First-principles data

monoclinic Pt$_8$AgPd$_3$Ge$_4$ (Cm, monoclinic); r2SCAN+D3(BJ); volume per atom 15.1 Å^3/atom
ScInGaN3 (Cc), Ti substituting for Sc, 1 in 6; DFT-PBEsol; calculated widest band gap in the vicinity of the Fermi level 2.072 eV; calculated HOMO-LUMO gap 0.000 eV
Ca$_2$PbBr$_6$, S-on-Br substitution (S$_\text{Br}$) (next to 1 Ca and 2 Pb) in a sheet, 1 in every 18 substituted; r2SCAN+rVV10; conduction band minimum below the vacuum level 6.60 eV
triclinic MgHg$_2$STe$_2$ (P1, triclinic); DFT-HSE06; K$_0$ 44 GPa
monoclinic ordered Cd$_{0.75}$Zn$_{0.25}$Se$_{0.25}$Te$_{0.75}$ (Pm, monoclinic), neutral Cd monovacancy (V$_\text{Cd}$) (next to 1 Se and 3 Te), relative to the pure elements, supercell of 32 atoms; DFT-HSE06 (remark: doubtful: it includes the strain energy of another functional's geometry); formation energy E$_f$ 3.26 eV
orthorhombic BaMgF$_4$ (Cmc2$_1$, orthorhombic), (010) surface plane, film thickness 21.9 Å; DFT-PBEsol; calculated smallest valence-to-conduction band gap at the same k-point 6.701 eV [experiment: bulk BaMgF4 (Cmc21): optical gap 9.5 eV (absorption onset from transmission and excitation spectra)]
orthorhombic NiHfAs$_2$ (Pnma, orthorhombic), (001) surface plane, film thickness 19.4 Å; r2SCAN+rVV10; workfunction 4.87 eV
Ba2Zn4SiGe3O14 (Pm); DFT-r2SCAN; volume per atom 14.9 Å^3/atom
tetragonal AgAlO$_2$ (I$\bar{4}$2d, tetragonal); DFT-HSE06; formation enthalpy -2.03 eV atom⁻¹
monoclinic CaCu$_{12}$ (C2/m, monoclinic), neutral Cu monovacancy (V$_\text{Cu}$) (site 1 of 3), 26-atom supercell; BEEF-vdW; D(E) averaged from about 0.4 eV below to about 0.4 eV above E$_F$ 0.305 states/eV per atom
orthorhombic MgVO$_3$ (Cmcm, orthorhombic), Ni-on-vanadium substitution (Ni$_\text{V}$), 25% Ni-doped; DFT-PBEsol (remark: doubtful: the moment doesn't fit the electron count, so bands are partly filled on this k-mesh); net spin magnetization integrated over the cell 2.641 μ_B; maximum local spin moment 1.671 μ_B
cubic CaLaZnIn (F$\bar{4}$3m, cubic), (110) surface plane, film thickness 10.7 Å; DFT-HSE06; calculated E$_g$ 0.00 eV
monoclinic Sc$_6$GeSe$_2$S$_3$ (C2/m, monoclinic); DFT-PBEsol; volume per atom 18.4 Å^3/atom
tetragonal NbMoO$_4$ (I$\bar{4}$m2, tetragonal); DFT-r2SCAN; D(E) averaged from about 0.4 eV below to about 0.4 eV above E$_F$ 0.268 states/eV per atom
orthorhombic MoP$_2$ (Cmc2$_1$, orthorhombic), Ta-on-Mo substitution (Ta$_\text{Mo}$), 1 in every 12 substituted; PET-OMat-S (machine-learned potential); substitution energy E$_{sub}$ -0.16 eV
ScOCl, I substituting for Cl in a sheet, 1 in 8; DFT (LDA) (remark: doubtful); conduction band minimum below the vacuum level 4.27 eV
In4Se3S, sheet; HISS (remark: doubtful); valence band maximum below the vacuum level 6.87 eV
hexagonal YHBrI (P6$_3$mc, hexagonal), freestanding sheet, 2-layer stack; r2SCAN+rVV10 (remark: doubtful); valence band maximum below the vacuum level 6.18 eV
Rb2KVOF5 (I4mm), Na substituting for Rb, 1 in 6; DFT-PBEsol (remark: doubtful: the cell's symmetry or starting geometry may have kept it from a lower structure); c 8.805 Å; relative change in volume per atom 0.115 %
trigonal VPt$_3$Se$_5$Te$_3$ (P3m1, trigonal); HSE03; maximum local spin moment 2.111 μ_B
rhombohedral Ca$_3$Co$_2$O$_6$ (R$\bar{3}$c, rhombohedral); AK13; maximum local spin moment 2.853 μ_B [experiment: ordered moment 5.3 μB (for Co, CoII site, long-period incommensurate structure, moments along c, neutron diffraction)]
Mo2GeSi3 (P4mm), (110) surface, 4.6 Å film; MACE-MPA-0 (machine-learned potential); surface energy γ 1.81 J/m^2
In3Ga2P5 (Imm2); DFT-HSE06; calculated smallest valence-to-conduction band gap at the same k-point 1.690 eV
Mg2VO4 (Fd-3m), Fe substituting for V, 1 in 4; optB88-vdW (remark: doubtful: it includes the strain energy of another functional's geometry); substitution energy E$_{sub}$ 2.60 eV